Calculated properties

Formula & Symmetry & Case & lab value & Functional & Remark & Computed direct gap E_g,dir [eV] \\
\hline
SnO2 (tin oxide) & - & (010) thin film, ca. 12 Å thick & - & LAK & - & 1.590 \\
zinc-blende SiGe & F-43m & (110) surface, 5.9 Å film, hydrogen-capped & - & PBEsol & - & 1.440 \\
MgZnO2 & P3m1 & (11-20) surface, 4.9 Å film & MgZnO2 (alloy, P63mc): band gap = 4.5 eV (film) & PBE & - & 2.282 \\
monoclinic ordered SnS0.5Se1.5 & Pm & 2D sheet, 2-layer & - & HSE06@PBE & - & 1.462 \\
GaSb (gallium antimonide) & - & (110) thin film, t ≈ 11 Å, outermost Sb atoms replaced with Bi & - & HSE06@PBE & - & 0.977 \\
orthorhombic GaLiSSe & Pmn2_1 & - & - & r2SCAN & - & 1.231 \\
YScInN3 & Imm2 & (010) surface, 9.5 Å film & - & HSE06 & - & 2.563 \\
monoclinic Sc5AlN6 (scandium aluminum nitride) & C2/m & (100) slab, film 13.2 angstroms in thickness & - & HSE06+D3(BJ) & - & 1.120 \\
orthorhombic GaIn2AsSb2 & Imm2 & (010) slab, film 20.2 angstroms in thickness & - & rVV10 & doubtful: the gap is so narrow that the bands may be crossed or inverted & 0.031 \\
alpha-TiNBr & Pmmn & sheet, 1 layer & - & HSE06 & - & 1.621 \\
wurtzite AlAs & P6_3mc & (11-20) slab, film 8.0 angstroms in thickness & bulk AlAs (zincblende, F-43m): smallest direct gap = 3.14 eV (300 K, transmission) & r2SCAN & - & 1.990 \\
zinc-blende ZnS & - & - & band gap = 3.6 eV (β, 0 K) & WC & - & 1.994 \\